Simulation summary

We ran GFN1-xTB (tight binding) on copper(I) tetraiodomercurate(II) (space group P-42m, no. 111) and found that its volume is 34.0 Å3/atom. In the lab, it shows a volume of 32.40 Å³/atom (diffraction).